DFT results

CsCdBr3 in P63/mmc, -0.5% uniaxial strain along [0001] / DFT-PBEsol / frequency of the lowest Γ-point optical mode (negative values denote imaginary frequencies) 22.10 1/cm / average electronic part of the relative permittivity 3.578 / long-wavelength index of refraction (isotropic average) 1.892 / optical birefringence (extraordinary minus ordinary) 0.042 [lab value: unstrained CsCdBr3 (P63/mmc): refractive index = 1.76 (at 1000 nm, quoted in a review table)]
CePdSn in F-43m, no. 216 / DFT (LDA) / compression modulus 101 GPa
Sn3Ge5Se7Te in Pm, +5.4% shear strain between [100] and [010] / DFT (LDA) / ΔE vs. the undeformed cell 9.834 meV/atom / tangential stress 2.424 GPa
SnGe in R-3m, no. 166, +3% (0001) biaxial strain / revTPSS / volume 30.4 Å^3/atom
Li2PbPBi in P4mm, no. 99 / LDA (VWN) / computed band gap E_g 0.00 eV
WSn3S8 in R-3m, -0.8% biaxial strain in the (0001) plane / PET-OMAD-S (machine-learned potential) / ΔE vs. the undeformed cell 0.598 meV/atom / mean biaxial stress (tension positive) -0.534 GPa
CdCu2O3 in P3m1, no. 156 / DFT-PBEsol (remark: doubtful) / net spin moment 0.07 Bohr magnetons per atom
NbWS2Se2 in P3m1 / rev-vdW-DF2 / density of states within about 0.4 eV of the Fermi energy 0.426 states/eV per atom
Sr2TaSnO6 in P4/mmm, no. 123, 3 GPa / DFT-PBE (remark: doubtful) / density of states within about 0.2 eV of the Fermi energy 0.151 states/eV per atom
Cu2Ga3Al3 in P-4m2, no. 115 / WC / density of states within about 0.2 eV of the Fermi energy 0.323 states/eV per atom
Ru2NiCu in R-3m / DFT-PBE / density of states within about 0.2 eV of the Fermi energy 1.276 states/eV per atom / mean carrier speed at the Fermi energy 3.161 10⁵ m/s
Ba3GeO5 in I4/mcm, no. 140, ε_biax = +1.5% in the (001) plane, all other strains zero / rigid-ion Morse (force field) / ΔE vs. the undeformed cell 2.958 meV/atom / mean biaxial stress (tension positive) 1.720 GPa
Fe2Co3Ni3 in P-4m2, no. 115 / DFT-PBEsol / volume 10.6 Å^3/atom
Cd3STe2 in I-4m2, no. 119, +2% (100) biaxial strain / Stillinger-Weber (force field) / ΔE vs. the undeformed cell 6.629 meV/atom / mean biaxial stress (tension positive) 1.694 GPa
Ge5SSe2Te2 in P1, Cm order with 40% unlike pairs / SevenNet-l3i5 (machine-learned potential) / E − E(Cm order, 0% unlike pairs) 5.205 meV/atom
Rh3Cu4Al5 in Cmm2, no. 35 / DFT-PBE / volume 14.1 Å^3/atom
TaVN2 in P4/mmm, no. 123, 5 GPa / DFT (LDA) / density of states within about 0.2 eV of the Fermi energy 0.720 states/eV per atom / mean carrier speed at the Fermi energy 4.967 10⁵ m/s
BaSr2Ti3O9 in P4/mmm, no. 123 / MACE-MPA-0+D3(BJ) (machine-learned potential) / enthalpy of formation -3.36 eV per atom
CsCl-type AgBr / GFN1-xTB (tight binding) / relative energy (rocksalt phase = 0) 121.3 meV/atom
L12 Pt3Fe in Pm-3m / DFT-r2SCAN (remark: not the ground state) / volume 14.7 Å^3/atom [lab value: volume = 14.42 Å³/atom (diffraction)]
LaTiAl2O6 in P4/mmm, no. 123 / DFT-PBE / volume 10.3 Å^3/atom
Cd2SeTe in R3m, no. 160, -1.5% (0001) biaxial strain / vdW-DF2 / frequency of the lowest Γ-point optical mode (negative values denote imaginary frequencies) 31.41 1/cm
B-Nb2O5 in C2/c, no. 15 / HSE06+D3(BJ) / computed smallest direct gap 4.199 eV [lab value: Nb2O5 (orthorhombic, Pbam): band gap = 3.5 eV]
half-Heusler HfNiSi, +2.25% axial strain along [001] at fixed cross-section / GW (G0W0@PBEsol) / computed band gap E_g 1.17 eV
monoclinic AlNbO4 in C2/m, +1.2% uniaxial strain along [100] / MACE-MPA-0 (machine-learned potential) / ΔE vs. the undeformed cell 0.983 meV/atom / uniaxial stress (+ tensile, − compressive) 2.097 GPa
PbZnSSe in Pmm2, no. 25 / DFT (LDA) (remark: doubtful: it includes the strain energy of another functional's geometry) / enthalpy of formation -0.45 eV per atom
Na3Li3CdBr8 in C2/m, no. 12, +1.5% (100) biaxial strain / PW91 (remark: doubtful) / hole effective mass (harmonic mean over directions) 1.512 m_e
NaCr2O4 in Pnma / PBE+U / largest on-site spin moment 2.880 Bohr magnetons
Sc2TiFeO6 in Amm2, no. 38 / DFT-r2SCAN (remark: doubtful) / electron effective mass m* 1.61 m_e
SrHg2As2 in P-3m1 / DFT-r2SCAN / density of states within about 0.2 eV of the Fermi energy 0.064 states/eV per atom
Sr3Nb2O8 in R-3m / DFT-r2SCAN (remark: doubtful) / hole effective mass (harmonic mean over directions) 2.307 m_e
CoPt2Cu in I-4m2, no. 119 / DFT-PBEsol / ρ_calc 16.18 g/cm3 / average nearest-neighbor distance 2.618 angstrom / lattice constant a 3.702 angstrom / unit cell dimension c 7.678 angstrom / mean distance d_avg of the 12 nearest atoms from the Cu site 2.651 angstrom